Computed values

r2SCAN meta-GGA predicts that tetragonal Pt$_{2}$ZnAl (P4/mmm) has a shear modulus of 82 GPa and a Young's modulus of 218 GPa.
HSE06 hybrid DFT predicts that LiCu3TiTe4 (P-43m) has a computed least direct gap of 2.08 eV and a computed band gap with spin-orbit coupling of 1.65 eV. Experimentally, it has a band gap of 1.34 eV (powder, diffuse reflectance).
r2SCAN meta-GGA gives double perovskite Sr$_{2}$InTaO$_{6}$ a density of 7.01 g/cm³, an energy above competing phases of -42 meV/atom and a cohesive energy of 6.08 eV/atom.
r2SCAN meta-GGA gives Li2MgSiTe3Se (Pc) a net moment of 0.0 μB/atom.
r²SCAN+U+rVV10 gives rhombohedral TlCu$_{3}$O$_{2}$ (R-3m) a density of 7.24 g/cm³.
HSE06 hybrid DFT predicts that rock-salt SrO (Fm-3m) has a computed least direct gap of 4.88 eV, a computed band gap with spin-orbit coupling of 4.77 eV, a density of 5.03 g/cm³ and an energy above competing phases of -777 meV/atom. In the lab, SrO (Fm-3m) shows a smallest direct gap of 5.79 eV (at X, at an unstated temperature, by optical measurements, on a single crystal), a band gap of 6.1 eV (rocksalt, powder, O K-edge XES and XAS) and a density of 4.99 g/cm³ (cubic, single crystal, 300 K).
r2SCAN meta-GGA predicts that cubic Co$_{2}$VIn (Fm-3m) (elements: metals) has an energy of the cheapest swap of two unlike atoms of 0.36 eV.
r2SCAN meta-GGA gives orthorhombic LaTaC$_{2}$ (Pnma) an energy of formation of -0.4 eV/atom.
r2SCAN meta-GGA predicts that the (331) face of cubic Li$_{6}$O$_{2}$Te (Fd-3m) has a surface energy of 0.7 J/m2.
r2SCAN meta-GGA gives trigonal ZrTe$_{2}$ (P-3m1) an energy of formation of -1.0 eV/atom.
GGA-PBEsol predicts that tetragonal La$_{2}$RuRhGe$_{2}$ (P-4m2) has an energy of formation of -0.8 eV/atom.
r2SCAN meta-GGA predicts that Ni3Al2 (I4/mmm) has a density of 6.67 g/cm³, an energy above competing phases of 44 meV/atom, a cohesive energy of 4.77 eV/atom and a states at Fermi level of 0.46 per eV per atom.
DFT-LDA predicts that V4RuPt7 (Cmm2) has a shear modulus of 126 GPa and a Young's modulus of 331 GPa.
r2SCAN meta-GGA gives Ta3W (Immm) a density of 17.30 g/cm³, an energy above competing phases of -2 meV/atom, a cohesive energy of 8.02 eV/atom and a states at Fermi level of 0.86 per eV per atom.
HSE06 hybrid DFT gives orthorhombic AgC$_{4}$N$_{3}$ (Ima2) a computed band gap of 4.7 eV.
r2SCAN meta-GGA predicts that layered hexagonal MgMoN$_{2}$ has a computed band gap of 1.1 eV.
r²SCAN+U predicts that β′-Eu$_{2}$Mo$_{3}$O$_{12}$ has a density of 4.41 g/cm³ and an energy above competing phases of 11 meV/atom.
r2SCAN meta-GGA predicts that rhombohedral KAlO$_{2}$ (R-3m) has a net moment of 0.0 μB/atom.
r²SCAN+rVV10 predicts that monoclinic Gd$_{2}$O$_{5}$ (C2/m) has a density of 6.53 g/cm³, an energy above competing phases of 106 meV/atom and a cohesive energy of 5.90 eV/atom.
r²SCAN+U predicts that the (110) face of triclinic Tl$_{2}$Ba$_{5}$Mn$_{5}$(SO$_{4}$)$_{12}$ (P1) has a surface energy of 0.5 J/m2.
r2SCAN meta-GGA predicts that rhombohedral ZrNb$_{3}$C$_{4}$ (R-3m) has a density of 7.44 g/cm³, an energy above competing phases of 9 meV/atom, a cohesive energy of 7.67 eV/atom and a states at Fermi level of 0.34 per eV per atom.
r²SCANh predicts that trigonal CaBe$_{2}$As$_{2}$ (P-3m1) has a volume of 18 Å³/atom.
r2SCAN meta-GGA gives Nb2WRe5N12 (Cm) a bulk modulus of 251 GPa.
r2SCAN meta-GGA predicts that orthorhombic Cr$_{3}$Mo$_{2}$O$_{12}$ (Pbcn) has an energy of formation of -2.1 eV/atom.